formula, space group, case, method, result, measured
Co3Ni2Ge3B, "P6_3/mcm, no. 193", -, r²SCAN, maximum local magnetic moment 0.89 Bohr magnetons; μ_0M_s 0.00 T; Fermi-level spin polarization magnitude 0.00 %; min(E_non-FM) − EFM -37 meV per magnetic atom, -
AlSbO4, "P-42_1m, no. 113", (110) surface plane, r²SCAN, γ_surf 1.38 J/m^2, -
RbKCuVSe4, "F222, no. 22", -, r²SCAN+rVV10, formation energy per atom -1.05 eV per atom, -
Hf11Al3B16, "P-6m2, no. 187", -, r²SCAN, rigidity modulus 174 GPa; Young's modulus of elasticity 405 GPa, -
LiMgScTe3, "P6_322, no. 182", -, r²SCAN+rVV10, bulk modulus K 53 GPa, -
Ba7CuNb16O48, "Pm, no. 6", -, r²SCANh, theoretical band gap Eg 2.51 eV, -
Mo3Ga3Si2As, C2, -, r²SCAN+rVV10, formation energy per atom -0.27 eV per atom, -
Na7Ca3Mo6O25, "P-6, no. 174", -, r²SCAN+U, volume 15.6 Å³ per atom, -
Mg6VMn3Fe5H30, P1, -, r²SCAN, theoretical density 3.50 g/cm^3; ΔE vs. competing phases 23 meV atom⁻¹; atomization energy per atom 2.84 eV per atom, -
BaW24Al4B24As2, "P-42m, no. 111", -, r²SCAN, ΔE vs. competing phases 43 meV atom⁻¹; density of states at the Fermi energy 0.28 per eV per atom, -
Ca3ErSc7ThO16, P21, -, r²SCAN, volume 12.2 Å³ per atom, -
Ta4NbWRe4, "I4/mmm, no. 139", -, r²SCAN, formation energy per atom -0.41 eV per atom, -
Ba2HfS4, "I4/mmm, no. 139", "neutral vacant sulfur site (Va_{S}), S-rich", r²SCAN+rVV10, defect formation energy 2.53 eV, -
pyrochlore Ho2Ti2O7, -, -, HSE06, volume 11.5 Å³ per atom, -
La2Pd5Si2, "P4/mmm, no. 123", (001) surface plane, r²SCAN, γ_surf 1.25 J/m^2, -
Y2Ta3Ge4, Pnma, -, r²SCAN, bulk modulus K 143 GPa, -
ZnIn2GeN4, Pc, -, r²SCAN, formation energy per atom -0.20 eV per atom, -
AcCuSb2, "I4/mmm, no. 139", (116) surface plane, PBEsol, E_vac − EF 3.73 eV, -
CoPd2, Immm, -, r²SCAN, average energy of a set of vacancies 1.31 eV, -
SrHf6N4S4, "P2/m, no. 10", -, r²SCAN, volume 16.3 Å³ per atom, -
PrOs2B2, "Fddd, no. 70", (111) surface plane, RPBE, ΔE_N (RPBE) -0.87 eV, -
CuBe2BS4, "Pmn2_1, no. 31", -, r²SCAN, net magnetization 0.00 μ_B/atom, -
ZrMnNi4, "F-43m, no. 216", (111) surface plane, RPBE, ΔE_N (RPBE) -0.73 eV, -
MgAl2S4, "P4_122, no. 91", -, HSE06, theoretical band gap Eg 3.43 eV, "MgAl2S4 (Pnma): band gap 4.14 eV (single crystal, 300 K, optical energy gap)"